First-principles data

Q: What does HSE06@PBE give for the (001) surface of HfSe2 (space group P21/c) (6.6 Å film)?
A: The calculated min. direct gap is 2.279 eV.
Experimentally, bulk HfSe2 (1T, P-3m1) has a smallest direct gap of 2.02 eV (reflectivity).

Task: estimate the PBE+D3 result for a (11-20)-oriented Cd2PI surface (space group R3m, #160) (8.7 Å film).
Answer: calculated min. direct gap 1.471 eV

Task: estimate the RPBE result for a (100)-oriented o-hafnium oxide surface (space group Pca2_1, #29) (5.2 Å film).
Answer: calculated min. direct gap 4.175 eV
Experimentally, bulk HfO2 (phase not stated) has a smallest direct gap of 5.9 eV.

Task: estimate the PW91 result for PbHgTe2 (space group R3m, #160).
Answer: calculated min. direct gap 0.831 eV